Within DFT-r2SCAN, a neutral vacant P site (next to 2 Ga and 2 In) in ordered In0.75Ga0.25P0.375As0.625 (P1, No. 1) (32-atom cell, from the pure elements) is found to have a defect formation energy of 2.95 eV.

Experimentally, undoped CuSiO3 (dehydrated dioptase, R-3) has a band gap of 3.52 eV (powder, 300 K, UV-VIS reflectance). Within GW (G0W0 from HSE06), Sn substituting for Si in CuSiO3 (Pmma) (12.5% Sn) (remark: not the ground state) is found to have a calculated widest gap near the Fermi level of 5.082 eV and a calculated gap between filled and empty levels of 5.082 eV.

Within DFT-r2SCAN, a neutral O interstitial in La2CoCuO6 (R-3) (40-atom cell) (remark: doubtful: the cells may be in different spin or electronic states, so their differences needn't come from the stated change) is found to have a density of states within about 0.4 eV of the Fermi level of 0.194 states/eV per atom, a spin polarisation near the Fermi level of 5.30 %, a net spin moment of the cell of 4 μB and a largest spin moment on one atom of 2.636 μB.

Cs2Li3At5 (C2/m) was studied in HLE16, where its calculated widest gap near the Fermi level equals 4.737 eV and its calculated gap between filled and empty levels equals 4.737 eV.

Within r²SCAN+rVV10, a sheet of Ag2CrBr6 (R-3) (1 layer) is found to have an energy of formation of -0.79 eV per atom.

Within GW (G0W0 from r²SCAN), an Au-for-Be substitution in behoite (BeH2O2) (1 in 8) is found to have a calculated gap between filled and empty levels of 3.189 eV.

Within vdW-DF-cx, Hf2Ti4In3 (C2/m, No. 12) is found to have a calculated band gap of 0.00 eV.

Within DFT-HSE06, Fe substituting for Pt in PtAuCuIn (I-4m2) (1 in 8) (remark: doubtful) is found to have a net spin moment of the cell of 2.57 μB.

Within vdW-DF-cx, a Mo-for-Pd substitution (10-fold site) in Pd3S (Cmcm, No. 63) (1 in 24) (remark: doubtful: it includes the strain energy of another functional's geometry) is found to have a substitution energy of 0.41 eV.

A Bi-for-Se substitution in AgSe2NbO7 (Cmcm, No. 63) (1 in 8) was studied in r²SCAN+D3(BJ), where its lattice constant a equals 10.79 Å, its lattice constant b equals 7.777 Å, its lattice constant c equals 7.300 Å, its mean distance from the doped site to its 3 nearest neighbours equals 2.151 Å and its change in volume per atom equals 0.549 %.

Within PBE0, a Ti-for-vanadium substitution in CuMnVO4 (Cmcm, No. 63) (1 in 4) (remark: not the ground state) is found to have a calculated widest gap near the Fermi level of 1.557 eV, a calculated gap between filled and empty levels of 0.954 eV, a net spin moment of the cell of 19 μB and a largest spin moment on one atom of 4.521 μB.

Within MVS, a neutral Br vacancy in BaH2O7Br2 (C2/c) (24-atom cell) is found to have a net spin moment of the cell of 1.003 μB and a largest spin moment on one atom of 0.378 μB.

Within r²SCAN+SOC, the Hf4C2AsS (11-20) surface (P-6m2, No. 187) (8.4 Å film) is found to have a work function of 3.67 eV.

A Cr-for-Mo substitution (next to 6 S) in NbMo3S7Se (Pm, No. 6) (1 in 6) was studied in HSE06+D3(BJ), where its density of states within about 0.4 eV of the Fermi level equals 0.129 states/eV per atom, its spin polarisation near the Fermi level equals -29.18 %, its net spin moment of the cell equals 1.489 μB and its largest spin moment on one atom equals 2.427 μB.

A Mn-for-Ru substitution in VRu2Ga (Fm-3m, No. 225) (1 in 16) was studied in r²SCAN+rVV10, where its substitution energy equals 0.90 eV.

Within DFT-HSE06, Bi2Pd (Fm-3m, No. 225) (remark: doubtful: it includes the strain energy of another functional's geometry) is found to have an energy of formation of -0.34 eV per atom.

Within SCAN+rVV10, a neutral vacant Sb site (4-fold site) in MgLaSb2 (P4/nmm, No. 129) (32-atom cell, from the pure elements) (remark: doubtful: it includes the strain energy of another functional's geometry) is found to have a defect formation energy of 2.80 eV.

Within DFT-r2SCAN, a Li-for-Mg substitution (site 1 of 2) in Mg2CoWO6 (R3, No. 146) (1 in 8) is found to have a lattice constant a of 5.106 Å, a lattice constant c of 13.82 Å, a mean distance from the doped site to its 6 nearest neighbours of 2.162 Å and a change in volume per atom of -1.093 %.

TiSiGe (Fdd2, No. 43) was studied in DFT-r2SCAN, where its energy of formation equals -0.43 eV per atom.

HfZrTa2Sn2 (Fmm2) was studied in DFT-r2SCAN, where its bulk modulus equals 140 GPa.

A neutral vacant Ba site (4-fold site) in Ba3AuGa (Fmmm, No. 69) (30-atom cell) was studied in DFT-r2SCAN, where its density of states within about 0.4 eV of the Fermi level equals 0.785 states/eV per atom.

Ga2Al2As3Bi (Cm, No. 8) was studied in GFN1-xTB (tight binding), where its volume equals 26.3 Å³ per atom.

K4AuCuAs2 (C2/m, No. 12) was studied in DFT-r2SCAN, where its bulk modulus equals 24 GPa.

Within DFT-r2SCAN, a Cu-for-Al substitution in NiAl2O4 (I4_1/amd, No. 141) (1 in 8) is found to have a density of states within about 0.4 eV of the Fermi level of 0.202 states/eV per atom, a spin polarisation near the Fermi level of -39.32 %, a net spin moment of the cell of 8.372 μB and a largest spin moment on one atom of 1.746 μB.

Within SevenNet-0 (machine-learned potential), the (11-20) surface of V2IrC (R3m) (7.1 Å film) is found to have a surface energy of 2.85 J/m².

Within DFT-PBEsol, the TbPdIn (10-10) surface (P-62m, No. 189) (6.6 Å film) is found to have a spin polarisation near the Fermi level of -72.21 % and a largest spin moment on one atom of 5.845 μB.

Neutral interstitial vanadium in Ta2NbVO10 (Amm2, No. 38) (28-atom cell, from the pure elements) was studied in SCAN (remark: doubtful: it includes the strain energy of another functional's geometry), where its defect formation energy equals -2.30 eV.

Within DFT-r2SCAN, a neutral vacant vanadium site in VNi (P4/nmm, No. 129) (32-atom cell) is found to have a mean outward shift of the defect site's first shell of neighbours of -0.053 Å and a largest shift of a host atom of 0.136 Å.

Within DFT-HSE06, V2O3F3 (P1, No. 1) is found to have a calculated gap between filled and empty levels of 3.169 eV and a largest spin moment on one atom of 0.777 μB.

Within r²SCAN-L, Ca2Ir4ZnGa3 (P-4m2, No. 115) is found to have a density of states within about 0.4 eV of the Fermi level of 0.378 states/eV per atom.

the Pd5Au7 (100) surface (C2/m, No. 12) (6.4 Å film) was studied in EAM (force field), where its surface energy equals 1.27 J/m².

The (10-10) surface of AuIn (P63/mmc) (3.7 Å film) was studied in r²SCAN+SOC (remark: doubtful: it includes the strain energy of another functional's geometry), where its surface energy equals 0.66 J/m².